Calculated properties

When YAl₃ (yttrium trialuminide) (Pm-3m, No. 221) (lattice fixed to that of YPt₃) is calculated with GGA-PBEsol, the electronic density of states near the Fermi level (within about 0.2 eV) is 0.255 states/eV per atom, the Fermi-surface average of vF is 9.153 10⁵ m/s, the polycrystalline shear modulus in the Voigt-Reuss-Hill approximation is 92.90 GPa, the Young's modulus (Voigt–Reuss–Hill average) is 224.4 GPa, the elastic stiffness constant C11 is 239.8 GPa and the elastic stiffness constant C12 is 71.90 GPa.
We ran r²SCAN on BiO2 (I41/amd) and found that its D_calc is 7.590 g/cm^3, its mean nearest-neighbour distance is 2.219 Å, its lattice constant a is 4.250 Å, its c-axis lattice parameter is 11.68 Å and its shortest distance between bismuth and a neighbouring atom is 2.219 Å.
We ran MACE-MPA-0 (machine-learned potential) on SnSi₄Ge₁₁ (Pm, No. 6) ((010) in-plane biaxial strain of +2%) and found that its E_strain is 8.334 meV/atom and its average of the two in-plane principal stresses (tension taken as positive) is 2.772 GPa.
We ran rev-vdW-DF2 on VMoS₄ (P-6m2, No. 187) (at 1.5 GPa) and found that its lattice constant a is 3.149 Å, its c-axis lattice parameter is 11.82 Å, its D_calc is 4.500 g/cm^3, its mean nearest-neighbour distance is 2.373 Å, its shortest bond length from Mo to its first coordination sphere is 2.402 Å and its distance from Mo to its farthest first-shell neighbor is 2.402 Å.
We ran GLLB-SC on SiGe (R-3m, No. 166) (under uniaxial strain of -1% in the [11-20] direction) and found that its calculated direct band gap is 1.159 eV.
When CuCo₃ (I4/mmm, No. 139) is calculated with GGA-PBE, the calculated bandgap energy is 0.00 eV.
When NiCaSi₂O₆ clinopyroxene (under uniaxial strain of +1% in the [001] direction) is calculated with r²SCAN, the magnetic moment is 0.20 μB per atom.
When high-temperature tetragonal niobyl phosphate is calculated with GGA-PBE (remark: without LO-TO splitting), the top zone-centre optical mode is 1126 cm⁻¹.
When Sc₂MgGeO₆ (P2₁/c, No. 14) (at 15 GPa) is calculated with r²SCAN, the volume is 9.3 Å3/atom.
We ran GGA-PBEsol on TaPb₂FeO₆ (Fm-3m, No. 225) and found that its volume is 12.7 Å3/atom.
When Al₈Cu₂PtRu (C222, No. 21) ((001) in-plane biaxial strain of -1.5%) is calculated with GGA-PBEsol, the electronic density of states near the Fermi level (within about 0.4 eV) is 0.415 states/eV per atom, the E_strain is 4.698 meV/atom and the average of the two in-plane principal stresses (tension taken as positive) is -3.533 GPa.
When InSc₂YN₄ (P4mm, No. 99) (at 5 GPa) is calculated with revPBE, the volume is 12.6 Å3/atom.
We ran MACE-MPA-0 (machine-learned potential) on SnHfCa₂O₆ (I4/m, No. 87) and found that its lowest ω_opt(Γ) (< 0 if imaginary) is -161.1 cm⁻¹.
We ran GGA-PBEsol on GaInMg (I-4m2, No. 119) and found that its formation energy from the elements is 0.11 eV/atom.
When a 2D slab of WS₂ (tungsten(IV) sulfide) (biaxially strained in plane by +2%) is calculated with PET-MAD-S 1.6 (machine-learned potential), the lowest ω_opt(Γ) (< 0 if imaginary) is 254.5 cm⁻¹.
We ran GGA-PBEsol on W₃Ta₂ (Fmmm, No. 69) (under uniaxial strain of -2% in the [100] direction) and found that its distance from Ta to its farthest first-shell neighbor is 3.322 Å and its average transverse strain is 0.617 %.
We ran r²SCAN on LaBiAl2O6 (Fm-3m) and found that its calculated direct band gap is 2.675 eV.
When PbMg (Pmma, No. 51) ((001) in-plane biaxial strain of +1.5%) is calculated with r²SCAN, the Fermi-surface average of vF is 11.79 10⁵ m/s and the average of the two in-plane principal stresses (tension taken as positive) is 0.973 GPa.
We ran HSE06@PBE on MgCaS₂ (R-3m, No. 166) and found that its calculated bandgap energy is 3.90 eV.
In experiments on KAlMo2O8 (P-3m1), the highest zone-centre phonon is 1003 cm⁻¹ (powder, 295 K, Raman spectroscopy). When KAlMo₂O₈ (potassium aluminium molybdate) (P-3m1, No. 164) is calculated with GGA-PBEsol (remark: without LO-TO splitting), the top zone-centre optical mode is 995 cm⁻¹.
When AgK₅S₃ (P-62m, No. 189) is calculated with MACE-MPA-0 (machine-learned potential), the formation energy from the elements is -0.82 eV/atom.
Experiment gives GaP (zincblende, F-43m) a smallest direct gap of 2.78 eV (300 K, at zone centre). We ran SCAN on GaP (R-3m) and found that its calculated direct band gap is 1.510 eV.
When Mg₃SeTe₂ (P3m1, No. 156) is calculated with GGA-PBE, the average electron effective mass is 0.19 m_e.
We ran MACE-MPA-0 (machine-learned potential) on Ti₂N₂O (Cmc2₁, No. 36) and found that its polycrystalline shear modulus in the Voigt-Reuss-Hill approximation is 25.73 GPa, its Young's modulus (Voigt–Reuss–Hill average) is 68.71 GPa, its νH is 0.336, its polycrystalline longitudinal elastic wave velocity vl is 6.143 km/s, its polycrystalline transverse sound velocity is 3.057 km/s and its Debye temperature from elastic wave velocities is 398.3 K.
When ZrHf₂Ge₂O₁₀ (R3m, No. 160) is calculated with PET-OMat-S (machine-learned potential), the elastic stiffness constant C44 is 178.7 GPa, the νH is 0.360, the polycrystalline longitudinal elastic wave velocity vl is 6.314 km/s, the polycrystalline transverse sound velocity is 2.954 km/s and the Debye temperature from elastic wave velocities is 453.8 K.
When Li2Ag4O3 (P-3m1) is calculated with PBE+D3(BJ), the volume is 12.5 Å3/atom.
We ran GGA-PBE on Ir₄GeSi₃ (R3, No. 146) and found that its formation energy from the elements is -0.46 eV/atom.
We ran PBE+D4 on RbP₂BiSe₆ (P2₁, No. 4) (lattice fixed to that of KP₂BiSe₆) and found that its calculated bandgap energy is 1.59 eV.
When GaW₄S₈ (F-43m, No. 216) ((001) in-plane biaxial strain of -0.75%) is calculated with PET-OMAD-S (machine-learned potential), the E_strain is 1.097 meV/atom and the average of the two in-plane principal stresses (tension taken as positive) is -1.372 GPa.
We ran rSCAN on Cu₂MgSe₂ (P-4m2, No. 115) (under uniaxial strain of +1% in the [100] direction) and found that its volume is 19.6 Å3/atom.
When GaAgCaSb₂ (P3m1, No. 156) ((0001) in-plane biaxial strain of +1%) is calculated with GGA-PBEsol, the strain perpendicular to the (0001) plane is -0.935 %.
When Ba₃S₂Se (P-6m2, No. 187) is calculated with GW (G0W0@PBE), the calculated bandgap energy is 3.30 eV.